Simulation summary

formula	space group	system	measured	method	remark	result
Ga2SeS	-	sheet, two layers, parallel, Se over Ga	-	LDA	doubtful	IP 5.93 eV
Zr2S3Te	C2	-	-	PBEsol	-	atomic volume 31.0 Å3/atom
hexagonal CsTaS$_3$	#186	-	-	PBE	doubtful: it includes the strain energy of another functional's geometry	formation energy per atom -1.17 eV/atom
monoclinic ordered Al$_{0.5}$Ga$_{0.5}$P$_{0.5}$As$_{0.25}$Sb$_{0.25}$	#8	2/2 SL	-	GFN1-xTB (tight binding)	-	Hill shear modulus 30.71 GPa; VRH-averaged elastic modulus E 79.80 GPa; max. Γ phonon freq. (computed cell) 405.8 cm⁻¹
Ti2Ni2SiGe	R3m	1 + 1 superlattice	-	PBE	-	atomic volume 14.8 Å3/atom
orthorhombic TiVSi$_2$	#71	-	-	PET-OMat-S (machine-learned potential)	-	formation energy per atom -0.42 eV/atom
hexagonal SrPtAs	#194	-	-	LDA	-	formation energy per atom -1.03 eV/atom
trigonal germanium(IV) selenide	#164	-	GeSe2 (P21/c): formation enthalpy = -102 kJ/mol, or -0.353 eV per atom (by combustion calorimetry in fluorine)	LDA	doubtful: it includes the strain energy of another functional's geometry	formation energy per atom -0.14 eV/atom
ZnCdSeTe	Pmm2	1 + 1 superlattice	-	PBE+D3(BJ)	-	calculated band gap E$_g$ 0.52 eV
monoclinic TaSnSe$_4$	#10	-	-	PBE+D3(BJ)	-	Se–neighbour distance averaged over the 3 closest atoms 2.682 Å
zinc aluminum sulfide	-	two-dimensional structure, parallel bilayer, S-on-Al stacking	-	LDA	-	density of states N(E) averaged over approximately E$_F$ ± 0.2 eV 0.109 states/eV per atom
trigonal GeNbCSn	#156	-	-	PBEsol	-	theoretical density 6.770 g/cm^3; average distance from each atom to its closest neighbor 2.210 Å; unit-cell parameter a 3.342 Å; c-axis lattice parameter 7.513 Å; ⟨d$_{NN}$⟩ for Nb 2.017 Å
Cd2ZnHgS2Se2	Pm	2 + 2 superlattice	-	PET-OMat-S (machine-learned potential)	-	formation energy per atom -0.51 eV/atom
orthorhombic ordered Hf$_{0.5}$Ti$_{0.5}$O$_2$	#65	1/1 SL	Hf0.5Ti0.5O2 (orthorhombic, Pbcn): refractive index = 2.2 (film, at 550 nm, annealed, XPS Hf:Ti 0.38:0.62)	PBEsol	-	average electronic part of the relative permittivity 6.222; static refractive index n(0) averaged over directions 2.494
WS2	-	sheet, two layers, parallel, S over W	-	PBE+D3(BJ)	doubtful	IP 5.26 eV
AlInGaP3	Pc	2 + 2 superlattice	-	GFN1-xTB (tight binding)	-	atomic volume 23.1 Å3/atom
ZnSnSb2	I-42d	-	-	PBEsol	-	formation energy per atom -0.02 eV/atom
orthorhombic ordered Ba$_{0.5}$Sr$_{0.5}$Cl$_2$	#59	2/2 SL	-	PBE	-	calculated band gap E$_g$ 5.33 eV
orthorhombic K$_2$TlInO$_2$Se$_2$	#25	1/1 SL	-	PBE+D3(BJ)	-	density of states N(E) averaged over approximately E$_F$ ± 0.4 eV 0.204 states/eV per atom
tetragonal Ru$_2$ZnGe	#123	-	-	PBEsol	-	atomic volume 13.3 Å3/atom
trigonal Al$_2$B$_2$N$_2$AsP	#156	1/1 SL	-	PBE	-	hole effective mass (harmonic mean over directions) 0.324 m_0; Hill shear modulus 108.4 GPa; VRH-averaged elastic modulus E 263.4 GPa; elastic stiffness c11 341.4 GPa; elastic stiffness c12 73.80 GPa; elastic stiffness c13 50.63 GPa
monoclinic HgZnSiSe$_2$S$_2$	#5	1/1 SL	-	PBEsol	-	formation energy per atom -0.49 eV/atom
ordered In$_{0.5}$Ga$_{0.5}$S$_{0.5}$Se$_{0.5}$	-	two-dimensional structure	-	HSE06@PBE	doubtful	IP 6.40 eV
Zn2AsBr	-	ultrathin sheet	-	PBE+D3	doubtful	EA 3.78 eV